First-principles data

## Pt3Cu3Al2 (Pmmm)
DFT-r2SCAN results
V/N: 13.4 A^3/atom

## PbCdSTe (I-4m2)
DFT-PBEsol results
V/N: 26.7 A^3/atom

## Al1 Ga1 N2 (P3m1), 38% unlike-species pairs, P3m1 ordering
DFT-PBEsol results
V/N: 10.9 A^3/atom

## Be1 Cd6 S3 Te4 (R3m), external pressure of 4 GPa
DFT-r2SCAN results
V/N: 27.1 A^3/atom

## Ga1 Y1 Zn1 (Imm2)
DFT-r2SCAN results
V/N: 20.0 A^3/atom

## epsilon carbide (Fe3C), -2.25% isotropic strain within the (0001) plane
DFT-PBEsol results
V/N: 9.4 A^3/atom
expt.: unstrained Fe3C (Pnma): volume = 9.69 Å³/atom (280 K, diffraction)

## Ti2Pt6B (Fm-3m)
DFT-r2SCAN results
V/N: 14.7 A^3/atom

## NiAs-type TiTe (P63/mmc), at 4.5 GPa
optB86b-vdW results
V/N: 20.0 A^3/atom
expt.: TiTe (P63/mmc) at ambient pressure: volume = 20.34 Å³/atom (diffraction)